HSE06@PBE predicts that Al$_2$GaAs$_3$ in No. 44 ((001)-plane biaxial strain: +3%) has a computed electronic band gap of 1.69 eV.
When Ba0.5Sr0.5TiO3 (alloy, Pm-3m) is measured, the optical gap is 3.05 eV (film, spin-coated at 5500 rpm on Si, annealed at 850 C, Tauc plot from reflectance). GGA-PBE predicts that Ti$_2$SrBaO$_6$ in No. 123 (remark: doubtful: the cells may differ in a second way, such as a distortion that only some of them made, so their differences needn't come from the stated change) has a computed electronic band gap of 1.87 eV.
Measurements on unstrained WB (I41/amd) find a band gap of 0 eV (a metal, no gap). GGA-PBEsol predicts that α-WB in I41/amd (+0.8% biaxial strain in the (001) plane) has a computed electronic band gap of 0.00 eV.
WC gives ordered TiGe$_{0.5}$Si$_{1.5}$ in No. 21 (under +5.4% shear between [010] and [001]) a computed electronic band gap of 0.00 eV.
revPBE predicts that cubic TiPbO$_3$ (input space group Pmmm, No. 47) has a computed electronic band gap of 1.68 eV.
GGA-PBEsol gives Ga7BP8 in Pm (on the lattice of Ga7BAs8) a computed electronic band gap of 0.75 eV.
DFT-LDA gives CoFeB$_2$ in No. 26 a computed electronic band gap of 0.00 eV.
GGA-PBE gives OsMnWZr in No. 119 a computed electronic band gap of 0.00 eV.
GGA-PBEsol predicts that WNbO$_5$ in No. 107 (P = 4.5 GPa) has a computed electronic band gap of 0.00 eV.
revTPSS gives NbHf$_2$TiSi$_8$ in No. 25 (lattice fixed to that of TiTa$_2$NbSi$_8$) a computed electronic band gap of 0.00 eV.
GGA-PBEsol gives AlMn$_3$C in No. 221 (uniaxial strain ∥ [110]: -2.4%) a computed electronic band gap of 0.00 eV.
optB88-vdW predicts that CsSbP$_2$O$_8$ in No. 147 has a computed electronic band gap of 2.51 eV.